Within r2SCAN meta-GGA, the (110) surface of MgIr8 in I4/mmm (11.5 Å film) is found to have a WF of 5.45 eV.
Within DFT-LDA, a Sn dopant on a Pt site (SnPt) in Cu3Au-type InPt3 (1 out of 24) is found to have an average DOS within approximately ±0.4 eV of the Fermi level of 0.541 states/eV per atom.
BiTe4Tl5 (100) in C2/m, no. 12 (slab thickness = 9.6 Å) was studied in DFT (PBEsol), where its EA equals 3.40 eV.
Within r2SCAN meta-GGA, a Cl dopant on an O site (ClO) (site 1 of 2) in CoNaNi2O6 in C2/m, no. 12 (1 out of 30) (remark: doubtful: the cell isn't fully relaxed) is found to have a total spin moment ms of the cell of 1 Bohr magnetons and a maximum atom-resolved spin moment of 0.807 Bohr magnetons.
Within HISS, Ag2Au5Cu (100) in I4/mmm, no. 139 (slab thickness = 4.0 Å) is found to have a WF of 4.93 eV.
Within r2SCAN meta-GGA, Hg3ZnSeTe3 in Pmm2 is found to have a ΔEf of -0.32 eV per atom.
CuGaZn3 (100) in Cmcm, no. 63 (slab thickness = 8.6 Å) was studied in DFT (PBEsol), where its γ_surf equals 0.93 J/m2.
AlAs3Ga2 (010) in Cc, no. 9 (slab thickness = 6.9 Å) was studied in HISS+SOC, where its calculated energy gap equals 2.23 eV.
Co3Ir3TaW in Amm2, no. 38 was studied in HSE06 hybrid DFT, where its average DOS within approximately ±0.4 eV of the Fermi level equals 0.259 states/eV per atom, its spin polarization ratio near the Fermi energy equals 3.58 % and its maximum atom-resolved spin moment equals 1.758 Bohr magnetons.
Within r2SCAN meta-GGA, a (010) thin film of ordered InP0.4Sb0.6 (roughly 9 angstroms thick, using the ordered phase's crystallographic axes, outermost indium atoms replaced by gallium) is found to have a WF of 4.81 eV.
A Te dopant on a Cl site (TeCl) in ClHOSr in P63mc, no. 186 (1 out of 8) was studied in r2SCAN meta-GGA, where its lattice parameter a equals 4.157 Å, its c lattice constant equals 10.29 Å, its avg. dopant–NN distance (13 neighbors) equals 3.319 Å and its relative change in mean atomic volume equals 3.767 %.
Within r2SCAN meta-GGA, a neutral Zn-site vacancy (VZn) (site 5 of 5) in ordered Cd0.375Zn0.625Se in Pmm2, no. 25 (supercell of 32 atoms) (remark: doubtful: the moment doesn't fit the electron count, so bands are partly filled on this k-mesh) is found to have a total spin moment ms of the cell of 1.037 Bohr magnetons and a maximum atom-resolved spin moment of 0.215 Bohr magnetons.
A Si dopant on a Ge site (SiGe) (3-fold site) in Co2Ge4Hf3 in C2/m, no. 12 (1 out of 16) was studied in r2SCAN+rVV10 (remark: doubtful: it includes the strain energy of another functional's geometry), where its substitution energy E_sub equals -1.12 eV.
A Zn dopant on an Al site (ZnAl) (next to 1 As, 1 Ga and 2 P) in Al3As3Ga5P5 in P1, no. 1 (1 out of 6) was studied in DFT (PBEsol), where its substitution energy E_sub equals 0.76 eV.
AlCa4Sn3 in I4/mcm, no. 140 was studied in BEEF-vdW (remark: doubtful: it includes the strain energy of another functional's geometry), where its ΔEf equals -0.53 eV per atom.
A neutral Sc interstitial (Sc(i)) in Ag8Sc in I4/mmm, no. 139 (supercell of 27 atoms) was studied in r2SCAN meta-GGA, where its average DOS within approximately ±0.4 eV of the Fermi level equals 0.484 states/eV per atom.
Within r2SCAN meta-GGA, Ca2CoO6W in Fm-3m, no. 225 is found to have a V/N of 11.8 A^3/atom. Experiment gives Ca2CoO6W (P21/c) a volume of 11.67 Å³/atom (diffraction).
Within SevenNet-l3i5+D3(BJ) (machine-learned potential), MgZn5STe4Se in Pm is found to have a ΔEf of -0.57 eV per atom.
Within HSE06 hybrid DFT, BeLiN (001) in P21/c, no. 14 (slab thickness = 4.7 Å) is found to have a calculated energy gap of 2.13 eV.
Within r2SCAN+SOC, CHf2Sb in P63/mmc, no. 194 is found to have an average DOS within approximately ±0.2 eV of the Fermi level of 0.446 states/eV per atom.
CdSeTe3Zn3 in Cm, no. 8 was studied in DFT (PBEsol), where its harmonic mean of the directional hole effective masses equals 0.177 m_e.
Within r2SCAN+rVV10, In4PdPt2 (10-11) in R-3m, no. 166 (slab thickness = 10.8 Å) is found to have a γ_surf of 1.03 J/m2.
Within HSE06 hybrid DFT, rock-salt PoSr (110) (slab thickness = 11.9 Å) is found to have a γ_surf of 0.56 J/m2.
Within r2SCAN meta-GGA, CsS3Sn (110) in P-1, no. 2 (slab thickness = 7.2 Å) is found to have a calculated energy gap of 2.37 eV. In experiments on bulk CsS3Sn (triclinic, P-1), the band gap is 2.44 eV.
The (001) surface of MgCuP in P4/nmm (18.3 Å film) was studied in sX-LDA (remark: doubtful: it includes the strain energy of another functional's geometry), where its γ_surf equals 0.88 J/m2.
The (101) surface of La2Sc4Ge3O2 in I4/mmm (12.6 Å film) was studied in DFT (PBEsol), where its γ_surf equals 1.26 J/m2.
Ba2Bi3O2Sr4 (101) in I4/mmm, no. 139 (slab thickness = 14.9 Å) was studied in r2SCAN meta-GGA, where its γ_surf equals 0.56 J/m2.
CsK2Br3 in Immm was studied in r2SCAN+D4, where its ΔEf equals -2.11 eV per atom.
Ag3Cu2 (10-11) in R-3m, no. 166 (slab thickness = 12.0 Å) was studied in HSE06 hybrid DFT, where its average DOS within approximately ±0.2 eV of the Fermi level equals 0.225 states/eV per atom.
A neutral N interstitial (N(i)) in AlGa3N3P in Pm, no. 6 (supercell of 32 atoms) was studied in LMBJ, where its calculated HOMO-LUMO energy gap ΔEHL equals 0.549 eV.
Within TASK, a neutral In vacancy (next to 1 In, 2 S and 1 Se) in In3GaSe2S2 in Cm (24-atom cell) is found to have a calculated largest energy gap near the Fermi level of 1.127 eV and a calculated HOMO-LUMO energy gap ΔEHL of 0.000 eV.
Within r2SCAN meta-GGA, neutral Sb on the Bi site (SbBi) in Bi2Ca4Sb in I-42d, no. 122 (supercell of 28 atoms) is found to have an average DOS within approximately ±0.4 eV of the Fermi level of 0.582 states/eV per atom.